Calculated properties

| Compound | Space group | Case | Functional | Result | measured |
|---|---|---|---|---|---|
| trigonal CsLiZrF$_6$ | #149 | +1.5% (0001) biaxial strain | HSE06 | calculated lowest direct bandgap 9.161 eV; directional harmonic mean hole mass ⟨1/m$_h$*⟩⁻¹ 2.379 m_e; ΔE vs. the undeformed cell 0.816 meV per atom; mean in-plane stress σ$_∥$ (positive = tensile) 0.689 GPa | - |
| monoclinic SnSi$_5$N$_8$ | #6 | - | GW (G0W0@r2SCAN) | calculated lowest direct bandgap 5.287 eV; median ħω of optical transitions 11.64 eV | - |
| monoclinic B$_5$N$_3$As$_2$ | #8 | +2% (001) biaxial strain | v2-sregTM | calculated lowest direct bandgap 0.562 eV | - |
| β-cristobalite SiO2 | I-42d | - | HSE06 | calculated lowest direct bandgap 7.593 eV; directional harmonic mean hole mass ⟨1/m$_h$*⟩⁻¹ 2.511 m_e | SiO2 (P42/mnm): optical gap 8.75 eV (single crystal, 290 K, optical absorption threshold) |